DFT results

DFT (PBE) gives a (001)-oriented surface of tetragonal barium orthostannate in I4/mmm, #139 (20.2 Å thin film) a surface energy per unit area of 0.46 J/m².
r2SCAN meta-GGA gives Sn substituting for Ga in CdInGaSe4 in I-4 (1 in 5) (remark: doubtful: the moment doesn't fit the electron count, so bands are partly filled on this k-mesh) a total spin magnetic moment of the cell of 0.750 μ_B and a largest on-site spin moment of 0.110 μ_B.
MACE-MPA-0 (machine-learned potential) gives Pb substituting for Ti in Sc3TiN4 in Pm-3m (1 in 4) a substitution energy of 5.75 eV.
DFT (PBE) predicts that a neutral Pb vacancy (3-fold site) in phoenicochroite (CrPb2O5) (32-atom simulation cell, with respect to the elemental phases) has a formation energy of 3.82 eV.
DFT (PBEsol) gives a (11-20)-oriented surface of rhombohedral SnGeSeTe in R3m, #160 (6.3 Å thin film) a computed minimum vertical band gap of 0.552 eV.
LDA (VWN) predicts that cubic sodium iodide in Fm-3m, #225 has a computed Eg of 3.35 eV. In the lab, it shows a band gap of 5.9 eV.
SevenNet-l3i5 (machine-learned potential) gives orthorhombic Sc2GaN3 in Cmc2_1, #36 (remark: doubtful) an average volume per atom of 12.8 A^3/atom.
DFT (PBEsol) gives a (10-10)-oriented surface of trigonal YSc2N3 in P-3m1, #164 (11.3 Å thin film) a surface energy per unit area of 3.12 J/m².
DFT (PBE) predicts that monoclinic ordered In0.6Ga0.4As in Cm, #8 has an a-axis lattice constant of 14.11 angstrom, a lattice parameter b of 4.249 angstrom, a unit-cell edge length c of 10.41 angstrom, a crystallographic density Dx of 5.248 g/cc, an average nearest-neighbor distance of 2.547 angstrom and a cell angle beta (conventional cell) of 119.5 °.
DFT (PBE) predicts that the (001) surface of PdSbTe in P213 (10.0 Å film) has a workfunction of 4.53 eV.
HSE06 hybrid DFT predicts that a neutral Pb vacancy (8-fold site) in PbHfO3 in Pbam (40-atom cell) has a computed widest band gap in the vicinity of the Fermi level of 3.736 eV and a computed HOMO-LUMO energy gap ΔEHL of 0.000 eV. Measurements on undoped PbHfO3 (perovskite, Pbam) find a band gap of 3.4 eV (optical measurement).
SevenNet-l3i5+D3(BJ) (machine-learned potential) gives a Se-on-Cl substitution in rhombohedral calcium chloride in R-3m, #166 (substituted fraction x = 1/32) (remark: doubtful: it relaxed to a cell whose proportions differ from the given one's by over 8%) a substitution energy of 3.09 eV.